DFT results

When bismuth on the magnesium site (BiMg) in MgCu₂O₃ (space group Pmmn) (1/8 substitution) is calculated with HSE (remark: doubtful: the cell isn't fully relaxed), the DOS near EF (about ±0.4 eV) is 0.172 states/eV per atom. We ran r²SCAN on Tl substituting for Cd (site 5 of 5) in Cd5Zn5S8Te2 (space group P1) (1 in 10) (remark: doubtful) and found that its net spin magnetic moment per cell is 0.333 Bohr magnetons and its largest local spin magnetic moment μ_spin is 0.068 Bohr magnetons. We ran HSE on the (100) surface of Sr2NiO3Cl (space group P4/nmm) (7.6 Å film) and found that its calculated energy band gap is 1.1 eV. When the (101̄0) surface of La₃RhAl₃Sn₂ (space group P6̄2m) (6.4 Å thick film) is calculated with r²SCAN, the average nearest-neighbor distance ⟨dNN⟩ is 2.816 Å, the film thickness t from the outermost nuclear positions is 5.035 Å and the minimum distance between any two atoms is 2.591 Å. We ran GGA-PBEsol on barium on the calcium site (BaCa) (next to 6 Au and 2 Pd) in Ca₆PdAu₅ (space group C2/m) (1/18 substitution) and found that its energy of substitution is 0.5 eV. When tin on the vanadium site (Sn_{V}) in B2 VRu (1/16 substitution) is calculated with r²SCAN, the lattice parameter a is 3.002 Å, the average of the 8 shortest interatomic distances from the doping site is 2.682 Å and the atomic volume change ΔΩ/Ω0 is 1.570 %. When Ca₄Pd₃PtIn₂ (space group P1) is calculated with HSE, the enthalpy of formation is -0.9 eV/atom. We ran r²SCAN on WPt5 (space group R32) and found that its calculated energy band gap is 0.0 eV. When a neutral vacancy on the zinc sublattice (VZn) (site 6 of 6) in HgZn₃S₄ (space group R3m) (48 atoms/cell) is calculated with HSE (remark: doubtful), the net spin magnetic moment per cell is 0.000 Bohr magnetons. When a neutral interstitial oxygen atom (Oᵢ) in Na₂YAgI₆ (space group R3) (30-atom simulation cell, with respect to the elemental phases) is calculated with DFT-LDA (remark: doubtful: it includes the strain energy of another functional's geometry), the formation enthalpy is -1.3 eV. We ran SCAN+rVV10 on a nanosheet of Mn₂GeI₆ (space group P3̄1m) (1-layer slab) (remark: not the ground state) and found that its calculated energy band gap is 2.6 eV. When the (110) surface of Gd₂AgZn (space group P4/mmm) (5.1 Å thick film) is calculated with r²SCAN, the DOS near EF (about ±0.2 eV) is 0.958 states/eV per atom, the spin polarisation of the electronic states near the Fermi level is 27.30 % and the largest local spin magnetic moment μ_spin is 7.089 Bohr magnetons. We ran HSE on Mo₃S₄Te₂ (space group Cm) and found that its calculated energy band gap is 1.2 eV. When a neutral U vacancy in a sheet of UNI (24-atom cell) is calculated with r²SCAN (remark: doubtful), the electron work function is 4.9 eV. We ran r²SCAN on a neutral vacancy on the barium sublattice (VBa) (6-fold site) in 6H hexagonal perovskite Ba₃SrTa₂O₉ (30 atoms/cell) (remark: doubtful) and found that its net spin magnetic moment per cell is 1.996 Bohr magnetons. We ran DFT-LDA on the (001) surface of Ti₆AuGa₅ (space group Immm) (11.8 Å thick film) and found that its electron work function is 4.1 eV. We ran r2SCAN+SOC on the (112̄0) surface of Pt₂PdGe₄ (space group R3̄m) (7.9 Å thick film) (remark: doubtful: it includes the strain energy of another functional's geometry) and found that its E_surf is 1.0 J m⁻². When a neutral vacancy on the molybdenum sublattice (VMo) (site 1 of 2) in TiMo₂Se₆ (space group P3m1) (36-atom simulation cell, with respect to the elemental phases) is calculated with HSE (remark: doubtful: it includes the strain energy of another functional's geometry), the formation enthalpy is 6.2 eV. We ran HSE on the (010) surface of InGa₄AlSb₆ (space group Cm) (6.5 Å thick film) and found that its average nearest-neighbor distance ⟨dNN⟩ is 2.653 Å, its film thickness t from the outermost nuclear positions is 5.088 Å and its minimum distance between any two atoms is 2.613 Å. We ran optPBE-vdW on lead on the silicon site (PbSi) (site 1 of 3) in Y₂Ir₃Si₅ (space group C2/c) (1/20 substitution) (remark: doubtful: it includes the strain energy of another functional's geometry) and found that its energy of substitution is 2.8 eV. When Sr₂Ga₃ (space group Cmcm) is calculated with SG4, the enthalpy of formation is -0.5 eV/atom. When the (001) surface of Zr4TaN4 (space group I4/m) (9.2 Å film) is calculated with rev-vdW-DF2 (remark: doubtful: it includes the strain energy of another functional's geometry), the E_surf is 1.9 J m⁻². When the (11-20) surface of Co2NiAl3 (space group P3m1) (5.4 Å film) is calculated with PET-OMat-S (machine-learned potential), the E_surf is 1.6 J m⁻². When the (0001) surface of hexagonal lanthanum(III) bromide (11.1 Å thick film) is calculated with HSE, the calculated direct band gap is 4.572 eV. Experiment gives bulk LaBr3 (P63/m) an optical gap of 5.4 eV (10 K, synchrotron luminescence excitation spectra).